Computed values

- L12 MgAg₃: r²SCAN mean atomic volume 17 Å3/atom; vs measured: volume 17.34 Å³/atom (diffraction)
- ErZrRuIr (space group F-43m): HSE06 mean atomic volume 18 Å3/atom
- orthorhombic BiMg₂VO₆ (space group Pnma, no. 62): r²SCAN+rVV10 mean atomic volume 13 Å3/atom
- monoclinic Cs₃GeTe₃ (space group C2/c, no. 15): r²SCAN+rVV10 mean atomic volume 44 Å3/atom; vs measured: volume 43.44 Å³/atom (diffraction)
- Li3Cu3In6Sn2S14 (space group P1): r²SCAN+rVV10 mean atomic volume 22 Å3/atom
- trigonal Sc₆HfTa₂C₆N₃ (space group P3̄m1, no. 164): r²SCAN mean atomic volume 12 Å3/atom
- tetragonal HfSbTe (space group P4/nmm, no. 129): r²SCAN+D4 mean atomic volume 25 Å3/atom
- orthorhombic WONI (space group Pnma, no. 62): r²SCAN+rVV10 mean atomic volume 20 Å3/atom
- La2Hf2O5S2 (space group I4/mmm): r²SCAN mean atomic volume 18 Å3/atom
- cubic LuHf₇Os₈ (space group Pm3̄m, no. 221): r²SCAN mean atomic volume 17 Å3/atom
- hexagonal SrIn₂AsP (space group P6₃mc, no. 186): r²SCAN+rVV10 mean atomic volume 27 Å3/atom
- tetragonal CuGaSi₂As₄ (space group I4̄, no. 82): r²SCAN mean atomic volume 21 Å3/atom
- monoclinic BaSbSe₂F (space group P2₁, no. 4): r²SCAN+rVV10 mean atomic volume 28 Å3/atom; vs measured: BaSbSe2F (P-1): volume 26.88 Å³/atom (293 K, diffraction)
- tetragonal Ti₂OTe₂ (space group I4/mmm, no. 139): r²SCAN+D4 mean atomic volume 23 Å3/atom
- MgCu2-type BaPd₂: r²SCAN mean atomic volume 21 Å3/atom
- monoclinic RbLi₂ErBr₄Cl₂ (space group C2, no. 5): r²SCAN+rVV10 mean atomic volume 31 Å3/atom
- hexagonal Zr₃C₂Bi (space group P6₃/mmc, no. 194): r²SCAN mean atomic volume 17 Å3/atom
- Cs2ZnTe2 (space group Ibam): HSE06 mean atomic volume 44 Å3/atom
- Ac3Ag3As4 (space group I-43d): r²SCAN mean atomic volume 26 Å3/atom
- hexagonal SiO₂ (space group P6₁22, no. 178): r²SCAN mean atomic volume 15 Å3/atom; vs measured: SiO2 (P3221): volume 12.55 Å³/atom (diffraction)
- monoclinic Pt₂ThSe₄ (space group C2/m, no. 12): r²SCAN+rVV10 mean atomic volume 24 Å3/atom
- orthorhombic Zn₃GaAsS₃ (space group Pmm2, no. 25): r²SCAN+rVV10 mean atomic volume 20 Å3/atom
- tetragonal Cs₂Cl (space group I4/mmm, no. 139): vdW-DF3-opt2 mean atomic volume 52 Å3/atom
- Zn2Pd3O8 (space group R-3m), no spin: r²SCAN+U mean atomic volume 11 Å3/atom